DFT results

Crystal; Symmetry; lab value; Theory; Volume [Å³ per atom]
Cd₃BeSe₄; I4̄2m; -; r2SCAN+rVV10; 25.0
CrP₃O₉ (chromium metaphosphate); Cc; volume = 11.93 Å³/atom (diffraction); r2SCAN+U+rVV10; 11.9
K₈Pb₃MgCl₁₆; C2/m; -; r2SCAN+rVV10; 29.5
anatase-type tantalum oxynitride; -; TaON (P21/c): volume = 10.66 Å³/atom (diffraction); DFT-r2SCAN; 13.1